{"formula": "bismuth thiobromide (BiSBr)", "sg": "#11", "xc": "r2SCAN+D4+SOC", "mean atomic volume [Å^3/atom]": 30.6, "lab value": "BiSBr (Pnma): volume 26.00 Å³/atom (diffraction)"}
{"formula": "Zn2Cd2SSe2Te", "sg": "#1", "xc": "PET-OMat-S (machine-learned potential)", "mean atomic volume [Å^3/atom]": 27.1}
{"formula": "Zr2PtSi2", "sg": "#71", "xc": "PBEsol", "bulk resistivity at room temperature [μΩ cm]": 22.3}
{"formula": "Sr2Hf3S8", "sg": "#12", "case": "4 GPa", "xc": "r2SCAN", "remark": "without LO-TO splitting", "top zone-centre optical mode [1/cm]": 379}
{"formula": "YInSbAsO8", "sg": "I-4m2", "xc": "MACE-MPA-0 (machine-learned potential)", "mean atomic volume [Å^3/atom]": 13.8}
{"formula": "MgPd2Ag3", "sg": "#191", "xc": "MGGAC", "mean density of states in a window of roughly ±0.2 eV centred on EF [states/eV per atom]": 0.285}
{"formula": "Cd2Zn4SOTe4", "sg": "#5", "xc": "HSE06", "calculated energy gap [eV]": 0.97}
{"formula": "zinc-blende CdTe", "sg": "F-43m", "xc": "r2SCAN", "a [Å]": 6.558, "density [g/cm^3]": 5.654, "mean NN distance [Å]": 2.840, "average nearest-neighbor distance around Cd (CN = 4) [Å]": 2.840, "lab value": "a = 6.481 Å, density 5.87 g/cm³ (zincblende)"}
{"formula": "ordered Hf0.75Ti0.25C", "sg": "#123", "xc": "HSE06", "mean atomic volume [Å^3/atom]": 11.9}
{"formula": "InSnI3", "sg": "#12", "xc": "LDA", "mean atomic volume [Å^3/atom]": 36.7}
{"formula": "Ga3Al2AsSb4", "sg": "#44", "xc": "PBEsol", "speed of sound (shear waves, polycrystal) [km/s]": 2.529, "θD from the mean sound velocity [K]": 277.2}
{"formula": "Sr2CaZn3", "sg": "#123", "xc": "r2SCAN", "density [g/cm^3]": 4.127, "mean NN distance [Å]": 3.251, "a [Å]": 3.813, "lattice parameter c [Å]": 11.39, "mean radius of the first coordination shell around the zinc site [Å]": 3.456}
{"formula": "H3BOF4", "sg": "#2", "case": "3 GPa", "xc": "rVV10", "mean atomic volume [Å^3/atom]": 8.1, "lab value": "H3BOF4 (P-1) at ambient pressure: volume 9.84 Å³/atom (diffraction)"}
{"formula": "RbNa2Bi", "sg": "#225", "xc": "PBEsol", "lowest ω_opt(Γ) (< 0 if imaginary) [1/cm]": 64.49}
{"formula": "KRb3Sr4Bi4", "sg": "#107", "xc": "PBEsol+D3(BJ)", "calculated energy gap [eV]": 0.58}
{"formula": "vanadium(IV) sulfide (VS2)", "sg": "#160", "case": "-2.4% strain applied along the [1-100] axis", "xc": "r2SCAN+D3(BJ)", "lowest ω_opt(Γ) (< 0 if imaginary) [1/cm]": 218.4}